Computed values

crystal	symmetry	theory	result	experiment
Ti3FeC	No. 63	DFT-r2SCAN	magnetization M 0.00 μB/atom	-
Sr2Mn12P7	No. 174	DFT-r2SCAN	ρ × λ (worst axis) 59.3 ×10⁻¹⁶ Ω m²; current spin polarization -16 %	-
VIr5	No. 65	DFT-r2SCAN	ε1 at 633 nm -13; absorptive part ε2 of the complex permittivity for 633 nm light 44	-
NiAl2Cr3S8	No. 160	DFT-HSE06	computed VBM–CBM gap 1.57 eV	-
Tm2AlSi2	Immm	DFT-r2SCAN	volume per atom 19.4 A^3/atom	volume = 19.32 Å³/atom (diffraction)
CuNiMnO4	No. 74	r2SCAN+U	NN Cu–O separation 1.88 Å; NN Mn–O separation 1.89 Å; NN Ni–O separation 2.02 Å	-
ordered Mg0.5Zn0.5Al	No. 62	DFT-r2SCAN	computed VBM–CBM gap 0.00 eV	-
La3AgAl3Sn2	P-62m	DFT-r2SCAN	NN Ag–Al separation 2.84 Å; NN La–Ag separation 3.05 Å; NN Al–Sn separation 3.06 Å	-
ZrMn2GeC	No. 63	DFT-r2SCAN	avg. Bader charge (Zr) 1.87 e; avg. Bader charge (Mn) 0.44 e; avg. Bader charge (Ge) -0.95 e; avg. Bader charge (C) -1.81 e	-
Mg30NiFeO32	No. 123	r2SCAN+U	electron DOS effective mass 7.0 m_0; effective conduction band density of states (300 K) 4.7e+20 cm^-3; energy offset of the next same-spin conduction band 0.03 eV; energy distance to the bottom of the conduction band of opposite spin 0.68 eV; m*_DOS,h 13 m_0; VB effective density of states at 300 K 1.2e+21 cm^-3	-
IrPd2Zn8	Immm	DFT-r2SCAN	bulk modulus B 135 GPa	-
BaMg(SO4)2	No. 148	DFT-r2SCAN	E(VB) − E(VB−1) 0.00 eV	-